First-principles data

| compound | space group | system | functional | remark | result | observed |
|---|---|---|---|---|---|---|
| TiW$_2$B$_6$ | R$\bar{3}$m | on the lattice of TiMn2B6 | r2SCAN meta-GGA | - | density of states within about 0.2 eV of the Fermi energy 0.371 states/eV per atom | - |
| CuGaO$_2$ | Cmmm | started as Cmmm (form 1) | r2SCAN+D3(BJ) | doubtful | density of states within about 0.2 eV of the Fermi energy 0.213 states/eV per atom; spin polarisation near the Fermi level -64.80 % | - |
| W$_6$PdZn | P4/mmm | - | DFT (PBE) | - | density of states within about 0.2 eV of the Fermi energy 0.599 states/eV per atom | - |
| Hf$_2$TiSe$_6$ | - | atomically thin sheet | DFT (PBEsol) | - | density of states within about 0.2 eV of the Fermi energy 0.206 states/eV per atom | - |
| PbTiCSn | Pmm2 | at 2 GPa | DFT-LDA | - | density of states within about 0.2 eV of the Fermi energy 0.557 states/eV per atom | - |
| WV$_3$Si$_2$Ge$_2$ | Pm | - | DFT (PBEsol) | - | density of states within about 0.2 eV of the Fermi energy 0.659 states/eV per atom | - |
| CsCl-type SnTe | - | - | r2SCAN meta-GGA | - | density of states within about 0.2 eV of the Fermi energy 0.615 states/eV per atom; mean Fermi velocity ⟨v$_F$⟩ 7.611 10⁵ m/s; arithmetic mean of the Voigt and Reuss shear moduli 9.27 GPa; Hill Young's modulus E$_H$ 25.90 GPa; energy relative to the rock-salt phase 307.3 meV/atom; isotropic Poisson ratio (VRH) 0.397 | SnTe (Fm-3m): shear modulus = 20.8 GPa (isotropic average of measured elastic constants), Young's modulus = 51.2 GPa (ultrasonic pulse echo), Poisson's ratio = 0.267 (isotropic average of measured elastic constants) |
| A15 Nb$_3$Ga | - | - | DFT (PBE) | - | density of states within about 0.2 eV of the Fermi energy 1.425 states/eV per atom | - |
| LaI2 | I4/mmm | - | r2SCAN+D3(BJ) | - | density of states within about 0.2 eV of the Fermi energy 0.375 states/eV per atom; mean Fermi velocity ⟨v$_F$⟩ 4.587 10⁵ m/s | - |
| Y$_2$NbTe$_2$S | P$\bar{3}$m1 | on the lattice of Y2SbTe2S | r2SCAN meta-GGA | - | density of states within about 0.2 eV of the Fermi energy 0.878 states/eV per atom | - |
| WCrN$_2$ | P$\bar{3}$m1 | on the lattice of WMoN2 | DFT (PBEsol) | - | density of states within about 0.2 eV of the Fermi energy 0.784 states/eV per atom; mean Fermi velocity ⟨v$_F$⟩ 3.277 10⁵ m/s; spin polarisation near the Fermi level 39.01 %; highest spin magnetic moment among all atomic sites 1.314 Bohr magnetons | - |
| Pt$_3$Ge$_5$S$_3$Se$_5$ | - | atomically thin sheet | DFT (PBE) | - | density of states within about 0.2 eV of the Fermi energy 0.379 states/eV per atom | - |
| GaAlNAs | P3m1 | +1.6% biaxial strain in the (0001) plane, other dimensions held | DFT (PBEsol) | - | density of states within about 0.2 eV of the Fermi energy 0.101 states/eV per atom; strain energy 5.915 meV/atom; average of the two in-plane principal stresses (tension taken as positive) 3.604 GPa | - |
| La$_2$Ni$_2$Ga$_3$Al | Amm2 | +1.5% biaxial strain in the (010) plane | DFT (PBEsol) | - | density of states within about 0.2 eV of the Fermi energy 0.719 states/eV per atom; strain energy 4.765 meV/atom; average of the two in-plane principal stresses (tension taken as positive) 2.744 GPa | - |
| VReS4 | #187 | +3% biaxial strain in the (0001) plane | DFT (PBE) | - | density of states within about 0.2 eV of the Fermi energy 0.904 states/eV per atom | - |
| Te$_2$O$_3$Se$_3$ | Cmm2 | at 4 GPa | DFT (PBE) | - | density of states within about 0.2 eV of the Fermi energy 0.610 states/eV per atom | - |
| B1 TaC | - | - | DFT (PBE) | - | density of states within about 0.2 eV of the Fermi energy 0.320 states/eV per atom; mean Fermi velocity ⟨v$_F$⟩ 9.473 10⁵ m/s; arithmetic mean of the Voigt and Reuss shear moduli 216.7 GPa; Hill Young's modulus E$_H$ 532.2 GPa; single-crystal elastic constant C11 719.8 GPa; single-crystal elastic constant C12 128.9 GPa | shear modulus = 220 GPa (B1, 300 K), Young's modulus = 540 GPa, C11 = 595 GPa (B1, single crystal, ultrasonics), C12 = 150 GPa (B1, single crystal, neutron data) |
| Heusler LiAg$_2$In | - | +2% uniaxial strain along [111] | DFT (PBE) | - | density of states within about 0.2 eV of the Fermi energy 0.290 states/eV per atom; mean Fermi velocity ⟨v$_F$⟩ 12.01 10⁵ m/s; strain energy 2.055 meV/atom; tension-positive uniaxial stress 1.869 GPa | - |
| ZrTi3Si2Ge2 | Pmm2 | at 4 GPa | DFT (PBE) | - | density of states within about 0.2 eV of the Fermi energy 0.514 states/eV per atom | - |
| ZrRuC | P$\bar{6}$2m | -2.4% biaxial strain in the (11-20) plane | DFT (PBEsol) | - | density of states within about 0.2 eV of the Fermi energy 0.516 states/eV per atom | - |
| fcc Ag | - | - | TPSS | doubtful | density of states within about 0.2 eV of the Fermi energy 0.255 states/eV per atom | - |
| Ni$_2$OSI$_2$ | Pmm2 | - | DFT-LDA | - | density of states within about 0.2 eV of the Fermi energy 0.547 states/eV per atom | - |
| Hf$_3$Zr | Pmm2 | -1.2% biaxial strain in the (010) plane | DFT (PBE) | - | density of states within about 0.2 eV of the Fermi energy 0.828 states/eV per atom; mean Fermi velocity ⟨v$_F$⟩ 3.199 10⁵ m/s | - |
| CdAl$_4$ | R$\bar{3}$m | +2% uniaxial strain along [11-20] | DFT (PBEsol) | doubtful | density of states within about 0.2 eV of the Fermi energy 0.425 states/eV per atom | - |
| B2 CoFe | - | - | DFT (PBEsol) | - | density of states within about 0.2 eV of the Fermi energy 0.760 states/eV per atom; mean Fermi velocity ⟨v$_F$⟩ 3.703 10⁵ m/s; spin polarisation near the Fermi level -59.31 %; highest spin magnetic moment among all atomic sites 2.714 Bohr magnetons | ordered moment = 3 μB (CuZn type, for Fe, ordered state) |
| AgO | P4$_2$/mmc | - | r2SCAN meta-GGA | - | density of states within about 0.2 eV of the Fermi energy 0.436 states/eV per atom; mean Fermi velocity ⟨v$_F$⟩ 3.583 10⁵ m/s; arithmetic mean of the Voigt and Reuss shear moduli 8.28 GPa; Hill Young's modulus E$_H$ 24.29 GPa; single-crystal elastic constant C11 141.1 GPa; single-crystal elastic constant C12 84.32 GPa | - |
| AgAl | P$\bar{6}$m2 | +1.6% biaxial strain in the (0001) plane | DFT (PBE) | - | density of states within about 0.2 eV of the Fermi energy 0.261 states/eV per atom; mean Fermi velocity ⟨v$_F$⟩ 9.924 10⁵ m/s; strain energy 4.341 meV/atom; average of the two in-plane principal stresses (tension taken as positive) 2.340 GPa | - |
| CoAl$_2$ | Cmmm | on the lattice of TiAl2 | DFT (PBE) | - | density of states within about 0.2 eV of the Fermi energy 0.717 states/eV per atom | - |
| vacancy-ordered double perovskite Cs2WCl6 | Fm-3m | - | DFT (PBEsol) | - | density of states within about 0.2 eV of the Fermi energy 1.326 states/eV per atom | - |
| YbSnWO$_6$ | P4mm | - | DFT-LDA | - | density of states within about 0.2 eV of the Fermi energy 0.661 states/eV per atom | - |
| Sn2GeSi | Pmm2 | -0.75% biaxial strain in the (100) plane | r2SCAN meta-GGA | - | density of states within about 0.2 eV of the Fermi energy 0.036 states/eV per atom; strain energy 1.429 meV/atom; average of the two in-plane principal stresses (tension taken as positive) -1.009 GPa | - |
| LaAg3Si2 | P6/mmm | - | r2SCAN meta-GGA | - | density of states within about 0.2 eV of the Fermi energy 0.385 states/eV per atom | - |